First-principles data

Cd2SnSiAs4 [No. 82], substitutional Bi impurity at the Sn site
functional: the study of a defect (r2SCAN+rVV10, against HSE06's band edges)
defect's formation energy in mid-gap, under the growth that favours it: 0.88 eV

wurtzstannite Cu2ZnSnS4
functional: r2SCANh
magnetic moment: 0.0 μB/atom

Rb3I2Br [Immm]
functional: r2SCAN+rVV10
bulk modulus: 13 GPa

Y3BiO6 [No. 148]
functional: r2SCANh
theoretical band gap: 3.8 eV

Mg7Al22O40 [No. 8]
functional: DFT-r2SCAN
density: 3.60 g/cm³
energy above competing phases: 32 meV/atom
cohesive energy: 6.20 eV/atom

orthorhombic LaInO3(001) surface [No. 62]
functional: r2SCAN+rVV10
surface energy: 1.4 J/m2

Cs2CdSe2(010) surface [No. 72]
functional: band alignment in G0W0 (on r2SCAN's bands)
ionisation energy by G0W0: 4.82 eV

Ca2V2O7 [No. 2]
functional: DFT-HSE06
theoretical band gap: 4.7 eV
experimental value: band gap 2.67 eV (powder, UV-visible absorption edge)

GeMoO4 [C2/m]
functional: DFT-HSE06
volume: 10 Å³/atom

Ca2Ga3(112) surface [No. 71]
functional: DFT-r2SCAN
work function: 3.5 eV

Ca3Sn2O7 [Cmc21]
functional: DFT-r2SCAN
magnetic moment: 0.0 μB/atom

YRhIn [No. 189]
functional: DFT-r2SCAN
formation energy: -0.8 eV/atom

Zr5O2N5 [No. 12]
functional: DFT-r2SCAN
shear modulus: 128 GPa
Young's modulus: 326 GPa

Ag2InGaO4 [No. 164]
functional: DFT-r2SCAN
formation energy: -1.3 eV/atom

Tl2Cu2ZrTe4 [No. 12]
functional: r2SCAN+rVV10
bulk modulus: 40 GPa

CaMn23F48 [P1]
functional: r2SCAN+U
formation energy: -3.0 eV/atom

Sc3HfTa2N6 [No. 63]
functional: DFT-r2SCAN
volume: 11 Å³/atom

Zr3Mo8SiO32 [C2], (100) surface
functional: DFT-r2SCAN
surface energy: 0.5 J/m2

Ti5Mn7 [P-3m1], (10-10) surface
functional: DFT-r2SCAN
work function: 4.2 eV

La8Rh5Cu [No. 82]
functional: DFT-r2SCAN
magnetic moment: 0.0 μB/atom

L21 Pd2MnIn
functional: DFT-r2SCAN
bulk modulus: 138 GPa

MnGe2 [No. 140]
functional: DFT-r2SCAN
density: 7.28 g/cm³
energy above competing phases: 172 meV/atom
cohesive energy: 3.59 eV/atom
states at Fermi level: 0.46 per eV per atom

Ba4OF6 [No. 137]
functional: DFT-r2SCAN
bulk modulus: 57 GPa

CdFe2O(PO4)2 [No. 62]
functional: r2SCAN+U
volume: 12 Å³/atom

PbGd2O2 [No. 139]
functional: DFT-r2SCAN
density: 8.63 g/cm³
energy above competing phases: -19 meV/atom
cohesive energy: 6.02 eV/atom
states at Fermi level: 0.29 per eV per atom

Bi3InTe4 [Pm]
functional: r2SCAN+rVV10
formation energy: -0.3 eV/atom

Sr7NiTi6Ir2O24 [P1]
functional: DFT-HSE06
formation energy: -2.8 eV/atom

NaH [Fm-3m]
functional: DFT-r2SCAN
magnetic moment: 0.0 μB/atom

LaY7O12 [C2/c]
functional: DFT-r2SCAN
depth of the self-trapped hole's level: 1.71 eV
hole self-trapping energy: 0.564 eV

NaSmF4 [No. 1]
functional: DFT-r2SCAN
volume: 13 Å³/atom

Sc4Te4Se(130) surface [No. 87]
functional: DFT-r2SCAN
work function: 3.7 eV

A15 Ti3Ir(211) surface [No. 223]
functional: DFT-r2SCAN
surface energy: 2.1 J/m2